C4Se6 (P21/c) by rVV10 → computed energy band gap 1.06 eV
1T''-VTe2 (C2/m), +2% biaxial strain in the (010) plane, other dimensions held by BEEF-vdW → computed energy band gap 0.00 eV
zincblende Si0.5Ge0.5 (F-43m), -3.6% strain along [001], no Poisson relaxation by PBEsol0 → computed energy band gap 1.18 eV [expt.: Si0.5Ge0.5 (alloy, amorphous): optical gap = 1.45 eV (film, hydrogenated a-Si,Ge:H, about 50 at.% Ge, glow discharge, Tauc plot)]
delta-TiH2 (Fm-3m), +2% [110] uniaxial strain by LAK → computed energy band gap 0.00 eV [expt.: unstrained TiH2 (Fm-3m): band gap = 0 eV (metallic, no gap)]
MgZn3STe3 (Amm2), -1% uniaxial strain along [100] by TPSSh → computed energy band gap 1.25 eV
V3GaN (Cmcm) by HSE06 hybrid DFT → computed energy band gap 0.00 eV
Mn3P (I-4), +1.6% uniaxial strain along [001], other dimensions held by r2SCAN meta-GGA → computed energy band gap 0.00 eV [expt.: unstrained Mn3P (I-4): band gap = 0 eV (a metal, no gap)]
Cd5SnS5Se (Pm) by HSE06 hybrid DFT → computed energy band gap 0.00 eV
V2Fe (P-3m1) by HSE06 hybrid DFT → computed energy band gap 0.00 eV
Ru4O5 (Cmcm) by HSE06 hybrid DFT → computed energy band gap 0.00 eV
LaPtAlGe (Cmcm), +1% [010] uniaxial strain by TM → computed energy band gap 0.00 eV
Y2CuAgSe4 (C2/m), ordering with C2/m symmetry, 100% of pairs unlike by B3PW91 → computed energy band gap 2.50 eV
SrCrF6 (Fm-3m) by r²SCAN+SOC → computed energy band gap 0.00 eV
Pd5Cu4 (I4/mmm) by DFT (PBEsol) → computed energy band gap 0.00 eV
FeCo3Pd (P-1) by r2SCAN meta-GGA → computed energy band gap 0.00 eV
TiMo3Ge8 (Pm) by MS-B86bl → computed energy band gap 0.00 eV
KAgCl3 (R-3c), +1.6% (0001) biaxial strain, out-of-plane dimension fixed by OFR2 → computed energy band gap 0.00 eV
Pb5ZnSe6 (C2/m), +1% [001] uniaxial strain by evGW0@PBEsol → computed energy band gap 0.84 eV
TiCo4Al3 (P4/mmm), -2.4% biaxial strain in the (110) plane by r2SCAN meta-GGA → computed energy band gap 0.00 eV
ordered Mg0.75Zn0.25S (P-43m) by DFT-LDA → computed energy band gap 2.89 eV
Rb4HfS4 (I-42m) by rSCAN → computed energy band gap 2.80 eV
gamma-MgH2 (Pbcn), -0.8% uniaxial strain along [010] by PBE0 → computed energy band gap 5.43 eV
TaSi (Cmmm) by r2SCAN meta-GGA → computed energy band gap 0.00 eV
In3GaN3Sb (P3m1), +0.5% uniaxial strain along [0001] by N12 → computed energy band gap 0.00 eV
PdS2O5 (C2/c), +2.4% (010) biaxial strain by evGW0@r²SCAN → computed energy band gap 3.41 eV
ordered GeSb2Se0.5Te3.5 (Pm) by GW (G₀W₀@HSE06) (remark: doubtful) → computed energy band gap 0.46 eV
MgNiSn2O6 (R3), non-spin-polarized by DFT (PBEsol) → computed energy band gap 0.00 eV
InGa3P3Sb (P3m1) by DFT-LDA → computed energy band gap 0.00 eV
Ag2Cu7 (Immm) by HSEsol → computed energy band gap 0.00 eV
In2AlAs3 (Cm) by HSE06@PBE → computed energy band gap 1.04 eV
C12H14Cl2N2O8 (P-1) by r²SCAN+D3(BJ) → computed energy band gap 3.59 eV
Ba3Sb2P (P-62m) by HSE06 hybrid DFT → computed energy band gap 0.81 eV